S₂Se₂WZr [P3m1] was studied in r2SCAN+rVV10 (remark: doubtful), where its N(E) within ~0.2 eV of EF equals 0.170 states/eV per atom.
Within PBEsol, AuFeTe₂ [Cm] (+3% [100] uniaxial strain) is found to have a longest Fe–neighbour distance in the first coordination sphere of 2.555 Å and an avg. transverse strain εT of -1.261 %.
Within HSE06@PBE, ordered WS₀.₅Se₁.₅ [P-3m1] (P-3m1 ordered phase, 20% dissimilar pairs) is found to have a calculated band gap Eg of 1.07 eV.
Within r2SCAN+D3(BJ)-ATM, ordered Zn₀.₅Hg₀.₅Te [P-4m2] is found to have a calculated Eg (direct) of 0.523 eV.
Within PBE, BiCaScSe₂Te₂ [P2/m] (remark: doubtful) is found to have an electron effective mass m* of 0.46 mₑ.
Within r2SCAN, BiCs₂F₆Na [Fm-3m] (cell parameters taken from Cs₂CuBiF₆) is found to have a mh* (harmonic average over directions) of 5.704 mₑ.
In the lab, LaNbO4 (monoclinic fergusonite, C2/c) at ambient pressure shows a highest zone-centre phonon of 803.4 cm⁻¹ (powder, 300 K, Raman spectroscopy). Within PBE, LaNbO₄ [I4₁/a] (at a pressure of 9 GPa) (remark: without LO-TO splitting) is found to have a highest-frequency Γ mode without LO–TO splitting of 799 cm⁻¹.
Cd₂GeO₈PbZn₂ [Pmm2] was studied in PBEsol (remark: doubtful: the gap is so narrow that the bands may be crossed or inverted), where its calculated band gap Eg equals 0.06 eV.
Experiment gives GaP0.5As0.5 (alloy, F-43m) a band gap of 2.0 eV (300 K). ordered GaP₀.₅As₀.₅ [P3m1] was studied in r2SCAN+D3(BJ), where its calculated band gap Eg equals 1.34 eV.
Within PBEsol, B₂Ti [P6/mmm] (cell parameters taken from HfB₂) is found to have a N(E) within ~0.2 eV of EF of 0.152 states/eV per atom and an average vF of 4.315 10⁵ m/s.
Within PBE, 4H-CSi (-2.4% [0001] uniaxial strain) is found to have a strain energy of 10.66 meV/atom and a σ (uniaxial, tension positive) of -12.99 GPa.
Within PBEsol, SnWO5 [Pmn21] is found to have a mass per unit volume of 6.445 g cm⁻³, a mean NN distance of 1.887 Å, a unit-cell parameter a of 3.797 Å, a b-axis length of 3.859 Å, a cell parameter along the c axis of 13.45 Å and an average nearest-neighbor distance at the 5-coordinate Sn site of 2.020 Å.
Within r2SCAN, ordered AlSe₀.₇₅S₀.₂₅ [P3m1] (+1.5% (0001) biaxial strain) is found to have a calculated Eg (direct) of 2.465 eV.
LuV [R-3m] was studied in LDA (remark: not the ground state), where its DOS at the Fermi level equals 1.786 states/eV per atom, its average vF equals 2.842 10⁵ m/s and its highest spin moment of any atom equals 0.000 μB.
InAlO3 [R32] was studied in SevenNet-0 (machine-learned potential), where its B0 equals 179 GPa.
ordered Cs₀.₅Rb₀.₅H [P4/mmm] was studied in PBEsol (remark: without LO-TO splitting), where its highest-frequency Γ mode without LO–TO splitting equals 717 cm⁻¹.